Formula & Space group & Case & Theory & Remark & Volume [Å³/atom] & experiment \\
\hline
SeS & P1 & - & PET-MAD-S 1.6+D3(BJ) (machine-learned potential) & doubtful: it relaxed to a cell whose proportions differ from the given one's by over 8% & 26.6 & - \\
Pb5S2Se3 & I4/mmm & - & DFT (r2SCAN) & - & 28.4 & - \\
BaAgZn2Ga & Imm2 & at 2 GPa & DFT (r2SCAN) & - & 21.8 & - \\
Mg2AuGaSe4 & I-42m & at 2 GPa & DFT (r2SCAN) & - & 24.5 & - \\
TiTa$_{2}$Mo$_{3}$ & Cmm2 & - & hybrid DFT (HSE06) & - & 16.4 & - \\
SnSiS$_{4}$ & I$\bar{4}$ & - & DFT (r2SCAN) & - & 25.4 & - \\
MgTi2Mo & P4/mmm & - & DFT (PBEsol) & - & 17.3 & - \\
KMg$_{4}$SbBi$_{2}$ & P4/mmm & - & DFT (r2SCAN) & - & 31.5 & - \\
GdLiO$_{2}$ & R$\bar{3}$m & - & DFT (PBEsol) & - & 15.4 & - \\
Na$_{2}$Al$_{2}$Po$_{3}$Te & Fmm2 & - & DFT (LDA) & - & 29.3 & - \\
AlB2 & P6/mmm & - & DFT (r2SCAN) & - & 8.4 & - \\
CaAl$_{2}$Se$_{4}$ & Cccm & - & PET-OMAD-S (machine-learned potential) & - & 24.4 & - \\
AlInSi$_{2}$S$_{6}$ & Cm & - & HSE06+D3(BJ) & - & 20.0 & - \\
ScTaO$_{4}$ & Cmmm & - & HISS & - & 11.7 & - \\
rhombohedral Al4C3 & R-3m & -1.2% uniaxial strain along [11-20] & DFT (r2SCAN) & - & 11.3 & unstrained Al4C3 (R-3m): volume = 11.42 Å³/atom (diffraction) \\
KYTe$_{2}$ & R$\bar{3}$m & - & DFT (PBEsol) & - & 34.3 & - \\
CaMg$_{2}$H$_{6}$ & P4/mmm & (110) plane strained biaxially by +2.4% & DFT (LDA) & - & 11.6 & - \\
Cd2Hg3SSeTe3 & Cm & - & Stillinger-Weber (force field) & - & 30.6 & - \\
Fr$_{2}$Li$_{3}$I$_{2}$Br$_{3}$ & C2/m & - & r²SCAN+D3(BJ)-ATM & - & 34.7 & - \\
Y$_{4}$Ir$_{2}$AgAuC$_{2}$ & I4/mmm & - & DFT (PBEsol) & - & 18.8 & - \\
CaMg$_{5}$Bi$_{4}$ & P$\bar{3}$m1 & - & mBEEF & - & 28.9 & - \\
In2PBi & P3m1 & - & DFT (PBEsol) & - & 31.2 & - \\
Ac$_{2}$Lu$_{2}$Te$_{5}$S & Cm & (010) plane strained biaxially by -0.8% & DFT (r2SCAN) & - & 32.6 & - \\
MnCo & Cmmm & - & MEAM (force field) & not the ground state & 11.4 & - \\